Simulation summary

formula, space group, case, functional, remark, result, expt.
Sc2GaN3, P-3m1, -2.25% biaxial strain in the (0001) plane, GGA-PBE, -, theoretical minimum direct band gap 1.799 eV, -
orthorhombic Pb4SSeTe2, Pmm2, +1.6% biaxial (010) strain at constant perpendicular cell length, GGA-PBE, -, me* 0.14 mₑ, -
monoclinic MoWTe4, P21/m, -, GGA-PBEsol, -, electronic density of states near the Fermi level (within about 0.4 eV) 0.337 states/eV per atom, -
orthorhombic In2Ga3Sb5, Imm2, -, PET-MAD-S 1.6 (machine-learned potential), -, Voigt–Reuss–Hill shear modulus 25.01 GPa; Hill-averaged Young's modulus 63.25 GPa; νH 0.265; calculated Vickers hardness (empirical relation) 3.776 GPa; longitudinal sound velocity vl (polycrystalline) 3.747 km/s; vt (polycrystal) 2.120 km/s, -
hexagonal MoSTe, P63mc, -, PBE+D3(BJ), -, unit cell dimension a 3.313 Å; lattice parameter c 12.73 Å; mass per unit volume 7.014 g/cm³; average nearest-neighbor distance 2.513 Å, -
Co2Pd, P-3m1, -2% biaxial strain in the (0001) plane, GGA-PBE, -, electronic density of states near the Fermi level (within about 0.2 eV) 0.780 states/eV per atom; ⟨vF⟩ 4.097 10⁵ m/s; spin polarization P close to the Fermi level -55.15 %; largest local spin magnetic moment μ_spin 1.776 Bohr magnetons, -
galena (PbS), Fm-3m, +2.4% uniaxial strain along [001], PBE+SOC, -, volume per atom 27 Å³/atom, "unstrained PbS (Fm-3m): volume = 25.86 Å³/atom (120 K, diffraction)"
rhombohedral BiSbSeTe2, R3m, +3.6% biaxial (0001) strain at constant perpendicular cell length, PBE0@PBE, "doubtful: the step to a band edge, which was taken from another method's bands, may not hold here", theoretical minimum direct band gap 0.240 eV, -
InScSTe2, -, "sheet, -2% biaxial strain in its plane", GGA-PBEsol, doubtful, electron affinity (EA) 4.6 eV, -
monoclinic Pd2GeSi, P21/m, -, SevenNet-0 (machine-learned potential), without LO-TO splitting, highest phonon wavenumber at q = 0 (without LO–TO splitting) 297 cm⁻¹, -
monoclinic AlGaIn2O6, Cm, "+2.25% [010] uniaxial strain, lateral dimensions fixed", MACE-MPA-0 (machine-learned potential), -, E_strain 4.110 meV atom⁻¹; applied uniaxial stress (σ > 0 for tension) 4.663 GPa, -
trigonal GeSi7C8, P3m1, -, LAK, -, theoretical minimum direct band gap 4.239 eV, -
PbCaHfSnO6, F-43m, -, HSE06@PBE, -, theoretical band-gap energy 4.9 eV, -
Bi3SbSe6, -, freestanding sheet, HSE03, doubtful, IP 6.0 eV, -
tetragonal Nb2CrN3, I4/mmm, -, GGA-PBE, not the ground state, electronic density of states near the Fermi level (within about 0.2 eV) 0.475 states/eV per atom; spin polarization P close to the Fermi level 23.00 %; largest local spin magnetic moment μ_spin 2.687 Bohr magnetons, -
orthorhombic InBAl2N4, Pmm2, -, PET-MAD-S 1.6 (machine-learned potential), -, volume per atom 11 Å³/atom, -
MgCo5O6, Cm, -, GGA-PBE, -, "⟨dNN⟩ (Co site, 4-fold coordination) 1.976 Å", -
monoclinic Hg3ZnTe4, Cm, -, MACE-MPA-0 (machine-learned potential), without LO-TO splitting, highest phonon wavenumber at q = 0 (without LO–TO splitting) 142 cm⁻¹, -
WC-type NbN, P-6m2, -0.5% uniaxial strain along [0001], r²SCAN, -, electronic density of states near the Fermi level (within about 0.2 eV) 0.087 states/eV per atom; E_strain 0.666 meV atom⁻¹; applied uniaxial stress (σ > 0 for tension) -3.851 GPa, -
rocksalt ScAs, -, -, GGA-PBE, -, E_form -1.4 eV per atom, formation enthalpy = -65.2 kcal/mol (NaCl structure)
TiMo2CrB4, Amm2, -1% biaxial strain in the (100) plane, GGA-PBE, -, unit cell dimension a 6.112 Å; unit-cell parameter b 3.087 Å; lattice parameter c 8.249 Å; mass per unit volume 7.148 g/cm³; average nearest-neighbor distance 2.045 Å; shortest Mo–neighbor distance in the first coordination shell 2.277 Å, -
MnFe7, P2/m, -, PET-OMat-S (machine-learned potential), -, bulk modulus B 152 GPa, -
InGa3P4, R3m, -1.5% biaxial strain in the (0001) plane, MS2, -, me* 0.35 mₑ, -
trigonal Sn2AgNi2, P3m1, -, SevenNet-l3i5 (machine-learned potential), -, second-order elastic constant C44 27.01 GPa; νH 0.371; longitudinal sound velocity vl (polycrystalline) 3.927 km/s; vt (polycrystal) 1.776 km/s; Debye temperature derived from elastic moduli 230.1 K, -